DFT results

crystal  space group  system  measured  method  remark  result
lead dichloride  P4_2/mnm, tetragonal  keeping the CaCl2 lattice  -  DFT (LDA)  -  mean electron effective mass 0.52 m_e
SnGe2SeTe2  P3m1  +5.4% shear strain between [0001] and [1-100]  -  DFT-PBEsol  doubtful: the gap is so narrow that the bands may be crossed or inverted  calculated smallest direct gap 0.274 eV
Ge1 N8 Si5  Pm, monoclinic  (001) biaxial strain, ε = +1.5%  -  DFT-PBE  -  longest distance from N to its first shell of neighbours 1.858 Å; strain normal to the (001) plane -1.082 %
HfTiN2  Pmmn  -  -  DFT (r2SCAN)  -  density of states at the Fermi level 0.283 states/eV per atom
Ge3 Si1  P-6m2, hexagonal  -  -  hybrid DFT (HSE06)  -  calculated smallest direct gap 0.560 eV
coesite (silicon dioxide)  -  -4.5% (001) biaxial strain, out-of-plane dimension fixed  unstrained SiO2 (rutile (stishovite), P42/mnm): highest zone-centre phonon 967 cm⁻¹ (Raman scattering)  MACE-MPA-0 (machine-learned potential)  without LO-TO splitting  highest zone-center phonon frequency 1311 cm-1
MgSnN2  R3m  on the lattice of MgGeN2  -  DFT (LDA)  doubtful  lowest optical phonon at the zone centre (negative if imaginary) 93.81 cm⁻¹
pre-perovskite lead titanium oxide  I4/m, tetragonal  (001) biaxial strain, ε = +3.6%  unstrained PbTiO3 (I4/m): a = 12.385, c = 3.82 Å (293 K, synchrotron powder diffraction); unstrained PbTiO3 (P4mm): density 7.9 g/cm³ (single crystal)  DFT (r2SCAN)  -  lattice constant a 12.92 Å; lattice constant c 3.725 Å; density 6.476 g/cm³; mean distance to the nearest neighbour 1.921 Å; shortest distance from Ti to its first shell of neighbours 1.786 Å; longest distance from Ti to its first shell of neighbours 1.937 Å